## CoFe2O4 in Fd-3m
PBE+U results
magnetization M: 1.86 μB/atom
experiment: saturation moment per atom 0.529 μB (inverse spinel, extrapolated to 0 K)

## Ga2AlP3 in P3m1, neutral Cu interstitial, 24-atom cell
PBE+U results
remark: doubtful
total spin moment m_s of the cell: 0.081 μ_B
maximum atom-resolved spin moment: 0.009 μ_B

## SnSi5C6 in P3m1, trigonal, P_C (site 6 of 6), dopant: P, 16.7%
PBE results
computed energy of the lowest unoccupied state relative to the highest occupied state: 0.000 eV

## Sr2Li2AlSn in P63mc, hexagonal
PBE results
DOS within ~0.4 eV of E_F: 0.423 states/eV per atom

## zinc-blende GaN in F-43m, (110) surface, 11.3 Å film
PBE results
EA: 4.32 eV
experiment: GaN (P63mc): electron affinity 4.1 eV

## tetragonal SrHfO3 in I4/mcm, (100) surface, 8.7 Å film
PBE results
ionization energy: 5.89 eV

## NbMoN2 in P-6m2, hexagonal
PBEsol results
softest optical mode frequency at q = 0 (negative if unstable): 162.4 cm-1

## Hg3ZnSe2Te2 in P1, triclinic, neutral V_Hg (next to 1 Se and 3 Te), 32-atom cell, chemical potentials of the pure elements
PET-OMat-S (machine-learned potential) results
E_form: 1.27 eV

## β-Sn3N4 in P63/m, Ge substituting for Sn, 1 in 12
PBEsol results
unit-cell parameter a: 8.752 Å
unit cell dimension c: 3.405 Å
doped-site bond distance d_avg, averaged over the 4 nearest neighbours: 1.870 Å
change in average atomic volume: -2.800 %

## GeIn2Te4 in R-3m, sheet, 1 layer
optB88-vdW results
work function Φ: 5.25 eV

## t-Se, As_Se, site fraction 1/27
PBE results
remark: doubtful
ΔE_sub: 0.19 eV

## A15 Ta3Sn, In_Sn, dopant: In, 25%
revTPSS results
remark: doubtful
DOS within ~0.4 eV of E_F: 0.994 states/eV per atom

## Ta2NbC3 in Immm, orthorhombic, (0 0 1) surface plane, d_slab = 9.5 Å
PBE results
DOS within ~0.2 eV of E_F: 0.407 states/eV per atom

## Cu2GaInO4 in P-3m1, trigonal
PBEsol results
unit-cell parameter a: 3.135 Å
unit cell dimension c: 11.52 Å

## CuInSeS in Cc, monoclinic, (0 1 0) surface plane, d_slab = 8.0 Å
r2SCAN results
computed VBM–CBM gap: 0.94 eV
experiment: bulk CuInSeS (alloy, I-42d): band gap 1.2 eV

## SnPtSe4, ultrathin sheet
revPBE results
computed VBM–CBM gap: 0.88 eV